Computed values

Crystal & Space group & System & Method & Remark & Result & expt. \\
\hline
C & Fd-3m & - & LDA & - & direction-averaged optical dielectric constant 5.793; static refractive index n(0) averaged over directions 2.407; signed birefringence (nε − nω) 0.000 & electronic permittivity = 5.7 (diamond), refractive index = 2.42 (diamond, visible light); C (graphite, P63/mmc): size of the birefringence = 0.5 (single crystal) \\
Cu3Pd & I4/mmm & - & HSE06 & - & softest optical mode frequency at q = 0 (negative if unstable) 142.7 cm-1 & - \\
NaSr2LaSe4 & P2/m & -1.5% biaxial strain in the (001) plane & r2SCAN & - & softest optical mode frequency at q = 0 (negative if unstable) 65.16 cm-1; direction-averaged optical dielectric constant 5.154; static refractive index n(0) averaged over directions 2.270 & - \\
orthorhombic MgSiN2 & Pna21 & +0.8% biaxial strain in the (001) plane & MS0 & - & calculated bandgap energy 4.73 eV & unstrained MgSiN2 (Pna21): band gap = 5.6 eV (X-ray emission and absorption) \\
Hf2N & Pnnm & - & WC & doubtful: it includes the strain energy of another functional's geometry & formation energy -1.34 eV/atom & - \\
ZnAl2Se4 (zinc aluminum selenide) & I-42m & +2% equibiaxial strain in (110), other strain components zero & r2SCAN & - & elastic strain energy 6.673 meV per atom; direction-averaged in-plane stress σip (positive for tension) 2.130 GPa & - \\
Zn2CdMgTe4 & I-4 & - & rev-vdW-DF2 & - & effective mass of electrons 0.10 m_0 & - \\
Ba2In2O5 (barium indate) & I-42m & - & LDA & - & calculated bandgap energy 1.40 eV & Ba2In2O5 (Ima2): optical gap = 2.94 eV (at an unstated temperature, by diffuse reflectance spectroscopy, on a polycrystal) \\
Zn2IrAg & I-4m2 & cell parameters taken from MgIrZn2 & PBEsol & - & average DOS within approximately ±0.2 eV of the Fermi level 0.431 states/eV per atom; mean carrier speed at the Fermi energy 6.024 10⁵ m/s; Drude plasma energy ħω_p averaged over directions 5.580 eV; basal-plane Drude plasma energy ħω_p 5.050 eV; c-axis Drude plasma frequency 6.511 eV; direction-averaged ρλ 10.34 10⁻¹⁶ Ω m² & - \\
InCuAgMg & F-43m & - & SCAN & - & volume 16.8 A^3/atom & - \\
Bi3AsO4F4 & P1 & - & r2SCAN+D3(BJ) & - & theoretical density 6.909 g cm⁻³; ⟨dNN⟩ 2.021 Å; lattice constant b 6.303 Å; c-axis lattice parameter 6.411 Å; average distance from the Bi site to its 3 nearest neighbors 2.161 Å & - \\
SrIn2I4 & C2/m & - & LDA & - & calculated bandgap energy 2.09 eV & - \\
half-Heusler LuNiSb & F-43m & at 8 GPa & PBEsol+DMFT & - & long-time d-shell moment in the paramagnet (maximum over sites) 0.006 μB; highest instantaneous on-site magnetic moment of the d electrons 0.946 μB & - \\
V3B4 & Immm & - & MVS & - & average DOS within approximately ±0.2 eV of the Fermi level 0.387 states/eV per atom & - \\
Al4Y5La & P4/mmm & - & PET-OMat-S (machine-learned potential) & - & compression modulus 49 GPa & - \\
TiSe2 & Pbcn & -0.8% biaxial strain in the (001) plane & PBEsol & - & calculated bandgap energy 0.00 eV & unstrained TiSe2 (1T, normal state (1x1x1), P-3m1): band gap = 0.08 eV (300 K, ARPES) \\
W5HfTa2 & Pmm2 & - & PET-OMAD-S (machine-learned potential) & - & shear modulus (VRH average) 94.01 GPa; Young's modulus (Voigt–Reuss–Hill average) 249.2 GPa; Poisson's ratio νH in the Hill approximation 0.325; polycrystalline longitudinal elastic wave velocity vl 4.498 km/s; polycrystalline transverse sound velocity 2.290 km/s; θD^el 297.7 K & - \\
stannite-type SnHgCu2Se4 & - & under uniaxial strain of +1% in the [110] direction & LDA & - & calculated bandgap energy 0.00 eV & unstrained SnHgCu2Se4 (tetragonal, I-42m): band gap = 0.17 eV \\
InAu5F8 & I-4m2 & - & PBEsol & - & volume 14.6 A^3/atom & - \\
NiP2 (nickel diphosphide) & Pnnm & - & r2SCAN & doubtful: two programs disagree under PBEsol & Drude plasma energy ħω_p averaged over directions 2.578 eV; direction-averaged ρλ 36.36 10⁻¹⁶ Ω m² & - \\
Fe7Pd & R-3m & - & r2SCAN & without LO-TO splitting & highest phonon wavenumber at q = 0 (without LO–TO splitting) 288 cm-1 & - \\
T′-La2CuO4 & I4/mmm & +1% biaxial strain in the (001) plane & vdW-DF3-opt1 & - & average DOS within approximately ±0.2 eV of the Fermi level 0.156 states/eV per atom; elastic strain energy 2.584 meV per atom; direction-averaged in-plane stress σip (positive for tension) 3.180 GPa & - \\
InNbMg2 & P4/mmm & - & PET-OMat-S (machine-learned potential) & - & formation energy 0.03 eV/atom & - \\
Zn4InGaO7 & P63/mmc & -3.6% biaxial strain in the (11-20) plane, other dimensions held & PBEsol & doubtful & direction-averaged optical dielectric constant 4.567; static refractive index n(0) averaged over directions 2.137 & - \\
Ba2LuVO6 & Fm-3m & - & DSH & - & calculated bandgap energy 3.65 eV & - \\
Ag2CdSnSe3S & Pm & - & PET-OMAD-S (machine-learned potential) & - & compression modulus 50 GPa & - \\
V2Mo3 & R-3m & - & r2SCAN+SOC & - & volume 14.6 A^3/atom & - \\
ZnHg2SeTe2 & P3m1 & - & PET-OMat-S (machine-learned potential) & - & softest optical mode frequency at q = 0 (negative if unstable) 20.28 cm-1; κl,avg (300 K) 1.163 W m-1 K-1; 300 K lattice thermal conductivity (LTC) transverse to the c axis 1.250 W m-1 K-1; lattice thermal conductivity κL along c at 300 K 0.989 W m-1 K-1; isotopically pure lattice thermal conductivity κ_pure at 300 K, averaged over x, y and z 1.168 W m-1 K-1 & - \\
Sn2GeSi5 & P3m1 & (0001) plane strained biaxially by -0.8% & HSE06 & doubtful & calculated direct band gap 0.309 eV & - \\
InGa4P3As2 & R3m & +0.5% uniaxial strain along [11-20] & HSE06 & - & volume 22.5 A^3/atom & - \\
Zn4V3 & P6/mmm & - & PET-MAD-S 1.6 (machine-learned potential) & - & stiffness matrix element C11 135.3 GPa; stiffness matrix element C12 116.8 GPa; stiffness matrix element C13 60.99 GPa; stiffness matrix element C33 230.3 GPa; stiffness matrix element C44 -7.80 GPa & - \\
GaPdBa & P-6m2 & - & HISS & - & volume 27.6 A^3/atom & - \\